Calculated properties

LDA gives cubic HfO2 (space group Fm-3m) (at 6 GPa) a volume of 10.2 Å³ per atom. Experiment gives HfO2 (Fm-3m) at ambient pressure a volume of 11.15 Å³/atom (diffraction).

PBEsol gives Fe2PtPd3Ni2 (space group Pmm2) (+1.6% biaxial strain in the (001) plane) a volume of 13.1 Å³ per atom.

PBEsol gives LaNiGa2 (space group Cmmm) a longest distance from La to its first shell of neighbours of 3.350 Å.

EAM (force field) predicts that FeCoPd2 (space group No. 65) (remark: without LO-TO splitting) has a top optical phonon of 255 cm⁻¹.

PBEsol gives chalcopyrite AgGaSe2 a volume of 24.3 Å³ per atom. Experiment gives it a volume of 24.26 Å³/atom (diffraction).

PBE gives TiNiSi2 (space group No. 123) (remark: doubtful: it includes the strain energy of another functional's geometry) an energy of formation of -0.47 eV per atom.

LDA predicts that TiO2 (space group No. 29) (lattice fixed to that of ZrO2) has a calculated smallest direct gap of 2.156 eV. As measured, unstrained TiO2 (anatase, I41/amd) has a smallest direct gap of 3.98 eV (experiment quoted from earlier work).

LDA gives Ga3Al2P4As (space group No. 8) (uniaxial [001] strain of +3%, laterally clamped) a calculated band gap of 1.31 eV.

LDA gives NaSb (space group No. 123) a mean Fermi velocity of 10.95 10⁵ m/s.

LDA predicts that wurtzite SiC (starting prototype: wurtzite) has a bulk modulus of 229 GPa. When SiC (zinc blende (3C, beta), F-43m) is measured, the bulk modulus is 225 GPa (quoted earlier experiment).

r2SCAN gives K5NaSe3 (space group No. 189) a lattice constant a of 8.931 Å, a lattice constant c of 4.742 Å, a density of 2.309 g/cm³ and a mean distance to the nearest neighbour of 3.074 Å.

WC predicts that LuGa2AlO6 (space group No. 146) has a calculated smallest direct gap of 3.303 eV.

LDA gives a free-standing 2D crystal of NbWS4 (uniaxial strain εyy = -1%, y in-plane and ⊥ shortest lattice vector) a work function of 6.18 eV.

PBEsol gives cubic SrHfO3 (space group Pm-3m) a volume of 13.7 Å³ per atom.

MS2 predicts that GaAl2B3N6 (space group No. 38) has a calculated band gap of 2.40 eV.

PBEsol predicts that half-Heusler YNiBi (space group F-43m) has a shear modulus (Hill average) of 55.03 GPa, a Young's modulus (Hill average) of 136.9 GPa, an elastic constant C11 of 183.3 GPa, an elastic constant C12 of 41.93 GPa and an elastic constant C44 of 46.51 GPa.